We ran optPBE-vdW on Ti3Ta3C4 (space group P3m1, #156) and found that its volume is 13.0 Å³/atom. When Li7TaO6 (space group R3, #146) is calculated with PET-OMat-S+D3(BJ) (machine-learned potential), the volume is 9.0 Å³/atom. When 9R-BaRuO3 is calculated with SevenNet-l3i5 (machine-learned potential), the volume is 14.3 Å³/atom. Measurements on it find a volume of 13.78 Å³/atom (diffraction). When BiVSe4 (space group C2/m, #12) is calculated with r²SCAN+D3(BJ), the volume is 24.0 Å³/atom. When CsTaAs2O8 (space group C2/m, #12) ((010) in-plane biaxial strain of +1%) is calculated with GGA-PBEsol, the volume is 18.3 Å³/atom. When Y3CoZn2 (space group P4/mmm, #123) (at 2 GPa) is calculated with GGA-PBEsol, the volume is 19.9 Å³/atom. We ran GGA-PBEsol on CoCuAl (space group I4mm, #107) and found that its volume is 11.5 Å³/atom. We ran GGA-PBEsol on AgMnPO5 (space group P-1, #2) and found that its volume is 10.8 Å³/atom. When C6H3Cl2NO2 (space group P21/m, #11) (at 6 GPa) is calculated with HSE06+D3(BJ), the volume is 10.0 Å³/atom. In experiments on C6H3Cl2NO2 (P21/m) at ambient pressure, the volume is 13.26 Å³/atom (293 K, diffraction). We ran PET-OMAD-S+D3(BJ) (machine-learned potential) on cyclohexasulfur (S) (at 1 GPa) and found that its volume is 19.1 Å³/atom. Experimentally, S (R-3) at ambient pressure has a volume of 24.10 Å³/atom (diffraction). When AgSbO2 (space group R-3m, #166) is calculated with r²SCAN+D3(BJ), the volume is 15.2 Å³/atom. We ran PET-OMat-S (machine-learned potential) on TaN (space group P63mc) and found that its volume is 13.2 Å³/atom. Measurements on TaN (P6/mmm) find a volume of 11.28 Å³/atom (diffraction). We ran DFT-LDA on C20H14N2O8 (space group P-1, #2) (at 2 GPa) and found that its volume is 8.2 Å³/atom. Measurements on C20H14N2O8 (P-1) at ambient pressure find a volume of 9.84 Å³/atom (296 K, diffraction). When MgCd4S4Se (space group Imm2, #44) is calculated with GGA-PBEsol, the volume is 25.0 Å³/atom. We ran rVV10 on SbS (space group P-3m1, #164) and found that its volume is 26.5 Å³/atom. We ran rVV10 on MgMnSi (space group P4/nmm, #129) (uniaxial [001] strain of -1.2%) and found that its volume is 15.5 Å³/atom. We ran r²SCAN on RuZr5N5 (space group C2/m, #12) (uniaxial [100] strain of +3%) and found that its volume is 12.9 Å³/atom. We ran GGA-PBEsol on PdPtSi2 (space group P4mm, #99) and found that its volume is 14.2 Å³/atom. When TiNb11 (space group Cmmm, #65) (uniaxial [100] strain of -3%) is calculated with PET-OMat-S (machine-learned potential), the volume is 18.2 Å³/atom. We ran BLYP on Y2AgCd (space group P4/mmm) (+1.2% biaxial strain in the (001) plane) and found that its volume is 26.1 Å³/atom. We ran GGA-PBEsol on Mg3SSe2 (space group P3m1, #156) and found that its volume is 24.9 Å³/atom. When Lu3ScSb4 (space group Pm-3m, #221) is calculated with DFT-LDA, the volume is 25.4 Å³/atom. We ran GGA-PBEsol on Sr2ZrTaO6 (space group Fm-3m) and found that its volume is 13.5 Å³/atom. When LiZrCoPb (space group P42/mmc) is calculated with PET-OMat-S (machine-learned potential), the volume is 16.7 Å³/atom.